Ta3Al2 [P4/mbm, tetragonal] / GGA-PBEsol / resistivity ρ at 300 K: 17.4 μΩ·cm
La2Ag3In [Cm, monoclinic] / r2SCAN meta-GGA / resistivity ρ at 300 K: 73.9 μΩ·cm
LaPtCu4 [F-43m, cubic] / r2SCAN meta-GGA / resistivity ρ at 300 K: 33.7 μΩ·cm
PtRhCu6 [P4/mmm, tetragonal] / r2SCAN meta-GGA / resistivity ρ at 300 K: 7.4 μΩ·cm
Ba4ZnAl [P4/mmm, tetragonal] / r2SCAN meta-GGA / resistivity ρ at 300 K: 45.8 μΩ·cm
Ni2GaSb [P-6m2] / r2SCAN meta-GGA / resistivity ρ at 300 K: 8.8 μΩ·cm
B2 CoGa / r2SCAN meta-GGA / resistivity ρ at 300 K: 6.5 μΩ·cm
LaRhAsO [P4/nmm, tetragonal] / GGA-PBEsol / resistivity ρ at 300 K: 58.9 μΩ·cm
Zr2AuB2 [Cmmm, orthorhombic] / GGA-PBEsol / resistivity ρ at 300 K: 23.4 μΩ·cm
KCo2As2 [I4/mmm, tetragonal] / GGA-PBEsol / resistivity ρ at 300 K: 23.6 μΩ·cm
Ti2Ru2NiCuAl2 [P-4m2] / r2SCAN meta-GGA / resistivity ρ at 300 K: 22.1 μΩ·cm
Ca2PdRh [Fm-3m] / GGA-PBEsol / resistivity ρ at 300 K: 4.5 μΩ·cm
Ti2IrN [R-3m] / GGA-PBEsol / resistivity ρ at 300 K: 25.4 μΩ·cm
SrAuLiSi2 [I-4m2] / r2SCAN meta-GGA / resistivity ρ at 300 K: 17.3 μΩ·cm
TaAs [Immm] / GGA-PBEsol / resistivity ρ at 300 K: 31.4 μΩ·cm; vs lab value: TaAs (I41md): resistivity = 35 μΩ cm (single crystal, 300 K)
Ir2GeSb [Pmc2_1, orthorhombic] / r2SCAN meta-GGA / resistivity ρ at 300 K: 20.1 μΩ·cm
Ti3MgN2 [P6_3/mmc, hexagonal] / r2SCAN meta-GGA / resistivity ρ at 300 K: 47.4 μΩ·cm
CoAuIn3 [P3m1] / r2SCAN meta-GGA / resistivity ρ at 300 K: 11.5 μΩ·cm
Ir5Pt [P4/mmm, tetragonal] / GGA-PBEsol / resistivity ρ at 300 K: 7.0 μΩ·cm
Ta2Mo2C3 [R3m, rhombohedral] / GGA-PBEsol / resistivity ρ at 300 K: 43.0 μΩ·cm
Zr6CB5 [P4/mmm, tetragonal], lattice parameters set to Zr6CN5 values / r2SCAN meta-GGA / resistivity ρ at 300 K: 8.2 μΩ·cm
TaRh2Ga [P4/mmm, tetragonal], lattice parameters set to VRh2Ga values / GGA-PBEsol / resistivity ρ at 300 K: 7.8 μΩ·cm
Cu2Si [Immm] / GGA-PBEsol / resistivity ρ at 300 K: 8.8 μΩ·cm
LuCoBN [P4/nmm, tetragonal], lattice parameters set to YCoBN values / r2SCAN meta-GGA / resistivity ρ at 300 K: 17.8 μΩ·cm